Simulation summary

* HfZr2C2Te [P6_3/mmc]: r2SCAN incompressibility 168 GPa
* Ni3Pt13Cu2 [Cmmm]: r2SCAN incompressibility 246 GPa
* Pd5AuSn2 [P4/mmm]: PBEsol incompressibility 175 GPa
* AgHg(BF4)F6 [R-3]: r2SCAN+rVV10 incompressibility 24 GPa
* Hf2BSb [P6_3/mmc]: r2SCAN incompressibility 132 GPa
* Ti4Ge4AsTe3 [P4mm]: r2SCAN incompressibility 95 GPa
* orthorhombic CrVO4 [Cmcm]: r2SCAN+U incompressibility 109 GPa [lab value: bulk modulus 63 GPa (orthorhombic CrVO4-type (phase III), 300 K, high-pressure powder XRD)]
* GaTe [R3m]: r2SCAN+rVV10 incompressibility 26 GPa [lab value: GaTe (C2/m): bulk modulus 36.1 GPa (high-pressure diffraction)]
* FeCoAl2 [I4/mmm]: r2SCAN incompressibility 158 GPa
* Ta7Te4Se9 [P1]: r2SCAN+rVV10 incompressibility 61 GPa
* Na3PoF [Pm-3m]: r2SCAN+rVV10 incompressibility 32 GPa
* Heusler Co2VGa: r2SCAN incompressibility 212 GPa
* Be4Nb4N7 [P6_3/m]: r2SCAN incompressibility 274 GPa
* CdIn2SnAs4 [I-42m]: r2SCAN+rVV10 incompressibility 59 GPa
* In2O3 [Pbcn]: r2SCAN+rVV10 incompressibility 188 GPa [lab value: In2O3 (cubic, Ia-3): bulk modulus 178.9 GPa]
* Zr6N [P-31m]: r2SCAN incompressibility 111 GPa
* NaNi7Bi [P4/nmm]: r2SCAN+rVV10 incompressibility 61 GPa
* SrZnSi [I4_1md]: r2SCAN incompressibility 56 GPa
* A15 Nb3Ge: r2SCAN incompressibility 184 GPa
* CdIn3GeN5 [P2_1]: r2SCAN incompressibility 147 GPa
* ordered W1.5Mo1.5Al [R32]: r2SCAN incompressibility 251 GPa
* Ni16CoSi7O32 [Cm]: r2SCAN+U incompressibility 163 GPa
* CaLaTaO4F2 [P-1]: r2SCAN incompressibility 109 GPa
* Pb2Y2Bi4O11 [P1]: r2SCAN+U incompressibility 49 GPa
* HfSnO4 [P2/c]: r2SCAN+rVV10 incompressibility 199 GPa
* CaGa2SiAs4 [I-42m]: r2SCAN incompressibility 59 GPa
* Cs3Sc8Th3Se16 [R-3m]: r2SCAN incompressibility 50 GPa
* EuTa7O19 [P-6c2]: r2SCAN incompressibility 198 GPa
* CsTaMoSe2S2 [Pmm2]: r2SCAN+rVV10 incompressibility 51 GPa
* Ca3TaSi2B3O14 [P321]: r2SCAN incompressibility 146 GPa
* Sc2Sn3Br12 [R3c]: r2SCAN+rVV10 incompressibility 20 GPa
* Nb2Mn2FeSi [Cmcm]: r2SCAN incompressibility 189 GPa